Simulation summary

## WMo2Si6 (C222, orthorhombic)
DFT-r2SCAN results
unit-cell edge length a: 4.586 Å
lattice parameter b: 7.940 Å
unit-cell edge length c: 6.589 Å
ρ_calc: 7.533 g/cm^3
⟨dNN⟩: 2.556 Å
smallest first-neighbour distance of silicon: 2.547 Å

## Ti2Pt2GeSi (R3m), +0.8% biaxial strain in the (0001) plane
optB88-vdW results
calculated energy band gap: 0.8 eV

## Ga4AlP4As (Imm2, orthorhombic), +1.6% biaxial strain in the (001) plane
PW91 results
harmonic mean of the directional hole effective masses: 0.212 m_0

## Ge2Si (P3m1), +2% uniaxial strain along [11-20]
Tersoff (force field) results
E_strained − E_unstrained: 3.875 meV per atom
uniaxial tensile stress (negative in compression): 2.859 GPa

## Si6C5Ge (P3m1), at 3 GPa
rev-vdW-DF2 results
V/N: 12 Å³ per atom

## Hf3Zr2N5 (I4/mmm, tetragonal)
MACE-MPA-0 (machine-learned potential) results
formation enthalpy: -1.8 eV per atom

## 1T-titanium ditelluride
DFT-PBE results
D(E) averaged from about 0.2 eV below to about 0.2 eV above EF: 0.480 states/eV per atom
mean magnitude of the group velocity on the Fermi surface: 4.276 10⁵ m/s

## Si (silicon)
DFT-PBE results
G_Hill: 62.12 GPa
aggregate Young's modulus Y (VRH): 151.1 GPa
C11: 152.6 GPa
C12: 56.69 GPa
C44: 73.89 GPa
observed: shear modulus = 66.2 GPa, Young's modulus = 179 GPa (diamond cubic, 298 K), C11 = 166 GPa (diamond, ultrasonic wave propagation), C12 = 63.9 GPa (cubic, single crystal, 298 K), C44 = 79.6 GPa (cubic, single crystal, 298 K)

## TiSi2O6 (C222, orthorhombic)
SevenNet-l3i5+D3(BJ) (machine-learned potential) results
formation enthalpy: -2.8 eV per atom

## Co2Pt3Si10 (I4/mmm, tetragonal), -1.2% biaxial strain in the (001) plane
SevenNet-l3i5 (machine-learned potential) results
V/N: 14 Å³ per atom

## LiAgSe (P4/nmm), +2% biaxial strain in the (001) plane
PBE+D3(BJ) results
E_strained − E_unstrained: 4.021 meV per atom
average in-plane normal stress (+ tensile, − compressive): 1.651 GPa

## rock-salt aluminum nitride, -1% uniaxial strain along [111]
MEAM (force field) results
E_strained − E_unstrained: 1.658 meV per atom
uniaxial tensile stress (negative in compression): -6.230 GPa

## Ga6AlAs6Sb (Cm, monoclinic), at 2 GPa
DFT-PBEsol results
unit-cell edge length a: 13.36 Å
lattice parameter b: 4.033 Å
unit-cell edge length c: 12.09 Å
ρ_calc: 5.209 g/cm^3
⟨dNN⟩: 2.451 Å
smallest first-neighbour distance of aluminum: 2.430 Å

## Si2CGe (I-42d, tetragonal), -1.5% biaxial strain in the (100) plane
PET-OMat-S (machine-learned potential) results
V/N: 15 Å³ per atom

## HfNb3O8 (Immm, orthorhombic), at 3 GPa
SCAN results
V/N: 12 Å³ per atom

## Ag2BiSbO6 (R3, rhombohedral)
MACE-MPA-0 (machine-learned potential) results
remark: doubtful: it relaxed to a cell whose proportions differ from the given one's by over 8%
V/N: 15 Å³ per atom

## KBr (Pm-3m)
GW (G₀W₀@PBE) results
calculated minimum vertical band gap: 6.814 eV
observed: KBr (rock salt, Fm-3m): band gap = 7.4 eV (mostly low-temperature values)

## HfNb2CN2 (I4mm, tetragonal)
MACE-MPA-0 (machine-learned potential) results
G_Hill: 132.8 GPa
aggregate Young's modulus Y (VRH): 346.7 GPa
C11: 498.3 GPa
C12: 268.3 GPa
C13: 157.4 GPa
C33: 519.9 GPa

## CoAgZn2 (P4/mmm), +0.5% biaxial strain in the (001) plane
PW91 results
lowest zone-center optical phonon frequency (negative if imaginary): 99.21 cm-1

## Cs4GaNbCl12 (R-3m, rhombohedral)
DFT-PBEsol results
formation enthalpy: -1.7 eV per atom

## FeSb (iron monoantimonide) (P63/mmc, hexagonal), spins alternating (10-10) planes
LAK results
magnetization M: 0.0 μB per atom

## MnMoB2 (I-4m2)
DFT-PBE results
magnetization M: 0.4 μB per atom

## Al3Se2S, two-dimensional (2D) nanosheet
DFT-PBE results
VBM depth below vacuum: 5.9 eV

## Mn2OS (R-3m, rhombohedral), spins alternating (10-10) planes
DFT-PBEsol results
V/N: 13 Å³ per atom

## zinc-blende GaN (F-43m)
PW91 results
CBM effective mass: 0.14 m_0
observed: electron mass = 0.15 m_e (zincblende, band edge)

## Cd4Hg2S5Te (P3m1)
PET-MAD-S 1.6+D3(BJ) (machine-learned potential) results
remark: without LO-TO splitting
highest Γ-point phonon frequency: 297 cm-1

## MgCr4O8 (F-43m, cubic), +0.5% biaxial strain in the (001) plane
PET-OMat-S (machine-learned potential) results
E_strained − E_unstrained: 0.221 meV per atom
average in-plane normal stress (+ tensile, − compressive): 0.633 GPa

## NaCrSe2 (C2/m, monoclinic), at 1 GPa
DFT-PBEsol results
remark: not the ground state
maximum atom-resolved spin moment: 2.729 μB
observed: NaCrSe2 (R-3m) at ambient pressure: ordered moment = 2.3 μB (for Cr, neutron diffraction)

## Mg2SnSiN4 (I-4), +1.5% uniaxial strain along [100]
HSE06@PBE results
calculated minimum vertical band gap: 3.782 eV

## Mg2CdSn5O8 (Pm, monoclinic)
DFT-r2SCAN results
remark: doubtful: the gap is so narrow that the bands may be inverted
CBM effective mass: 0.47 m_0

## cubic HfO2 (Fm-3m)
DFT-r2SCAN results
remark: doubtful: it includes the strain energy of another functional's geometry
relative energy E_rel (reference: Pca21 structure): 55.30 meV per atom

## SiO2 (silica) (P6222, hexagonal), -2% biaxial strain in the (0001) plane
PET-MAD-S 1.6 (machine-learned potential) results
E_strained − E_unstrained: 4.862 meV per atom
average in-plane normal stress (+ tensile, − compressive): -2.839 GPa